Computed values

Compound & Space group & Case & Functional & Remark & Result & measured \\
\hline
Rb3K3Ag2O2 (rubidium potassium silver oxide) & P-4m2, No. 115 & - & DFT (r2SCAN) & doubtful: it includes the strain energy of another functional's geometry & E_form -0.62 eV atom⁻¹ & - \\
WSSe & - & 2D sheet, +0.5% equibiaxial in-plane strain & HSE06@PBE & - & electron affinity 3.33 eV & - \\
La2Au2SnAs & P-6m2 & -1% biaxial strain in the (0001) plane & DFT-PBEsol & - & density of states N(E) averaged over approximately EF ± 0.2 eV 0.852 states/eV per atom & - \\
SnGe2Si & Cm, No. 8 & uniaxial [100] strain of +3% & DFT-PBE & - & volume per atom 26.3 Å^3/atom & - \\
WMoSe2Te2 & Pm, No. 6 & uniaxial [100] strain of +2% & rev-vdW-DF2 & - & longest center-to-vertex distance in the Se coordination polyhedron 2.707 angstrom; ⟨ε⊥⟩ -0.644 % & - \\
ZrSiO4 (zirconium orthosilicate) & Cmmm, No. 65 & external pressure of 6 GPa & DFT-PBEsol & - & volume per atom 10.1 Å^3/atom & ZrSiO4 (I41/amd) at ambient pressure: volume = 10.95 Å³/atom (diffraction) \\
Hf3Ti4N7 (hafnium titanium nitride) & R-3m, No. 166 & external pressure of 8 GPa & PET-OMAD-S (machine-learned potential) & - & volume per atom 9.9 Å^3/atom & - \\
AgNbS3 & R3c & +3.6% uniaxial strain along [1-100], other dimensions held & DFT-PBEsol & doubtful: the gap is so narrow that the bands may be inverted & me* 0.57 mₑ & - \\
CaZn3S4 (calcium zinc sulfide) & Amm2, No. 38 & - & MACE-MPA-0 (machine-learned potential) & - & lowest q = 0 optical phonon frequency ν_opt (minus sign if imaginary) 23.11 cm^-1 & - \\
Ga7AlP8 (gallium aluminum phosphide) & P3m1, No. 156 & -3% biaxial strain in (0001), no Poisson relaxation & HSE06@PBE & - & calculated band gap Eg 1.96 eV & - \\
GaSn11 & Cm & - & MACE-MPA-0 (machine-learned potential) & - & shear modulus (VRH average) 9.95 GPa; VRH-averaged elastic modulus E 27.80 GPa; Poisson's ratio from the Hill-averaged bulk and shear moduli 0.396; longitudinal sound velocity vl (polycrystalline) 2.902 km s⁻¹; speed of sound (shear waves, polycrystal) 1.203 km s⁻¹; Debye temperature from elastic constants 134.0 K & - \\
ZnGeN2 & P3m1 & +2.25% biaxial strain in the (0001) plane, other dimensions held & LAK & - & calculated band gap Eg 0.00 eV & unstrained ZnGeN2 (Pna21): band gap = 3.4 eV (photoluminescence) \\
Mn2PdZn intermetallic & P4/mmm, No. 123 & under biaxial strain of -0.5% in the (001) plane & DFT-PBE & - & density of states N(E) averaged over approximately EF ± 0.4 eV 0.797 states/eV per atom; maximum spin magnetic moment on a single atom 3.665 μB; strain energy per atom 0.075 meV per atom; mean in-plane stress (negative in compression) -0.089 GPa & - \\
Sr3Ni2As4 & C2/c & - & DFT-PBE & - & magnetic moment per atom 0.00 Bohr magnetons per atom & - \\
Nb3WNi4Si4 (niobium tungsten nickel silicide) & Pm, No. 6 & - & MACE-MPA-0 (machine-learned potential) & without LO-TO splitting & highest Γ-point phonon frequency 386 cm^-1 & - \\
KLaTi2O6 (potassium lanthanum titanium oxide) & Fm-3m, No. 225 & - & SevenNet-l3i5 (machine-learned potential) & - & volume per atom 12.2 Å^3/atom & - \\
PdHf2 & Fm-3m & - & DFT-PBEsol & - & density of states N(E) averaged over approximately EF ± 0.2 eV 1.410 states/eV per atom; mean carrier speed at the Fermi energy 3.079 10⁵ m/s & - \\
Si5Ge2Sn3 & R3m, No. 160 & - & DFT-PBEsol & - & E_form 0.13 eV atom⁻¹ & - \\
WMoS4 (tungsten molybdenum sulfide) & - & 2D sheet & BLYP & - & electron affinity 3.93 eV & - \\
cubic SZO & - & - & TPSS & - & calculated band gap Eg 3.43 eV & - \\
InGa2P3 (indium gallium phosphide) & I-4m2, No. 119 & uniaxial [100] strain of -1.2% & rev-vdW-DF2 & - & calculated direct gap Eg,dir 0.816 eV & - \\
Ga3As2Bi & I-4m2, No. 119 & at the lattice parameters of Ga3As2Sb & DFT-PBE & - & shear modulus (VRH average) 29.47 GPa; VRH-averaged elastic modulus E 75.79 GPa; C11 102.0 GPa; C12 31.42 GPa; C13 44.13 GPa; C33 87.21 GPa & - \\
Cd4Se2STe & Pmm2, No. 25 & uniaxial [100] strain of -1.5% & DFT (r2SCAN) & - & hole eff. mass (directional harmonic avg.) 0.487 mₑ; strain energy per atom 1.048 meV per atom; uniaxial stress σ (positive in tension) -0.683 GPa & - \\
CaMgAsBr & Pmm2, No. 25 & - & DFT-PBE & doubtful: it relaxed to a cell whose proportions differ from the given one's by over 8% & me* 0.21 mₑ & - \\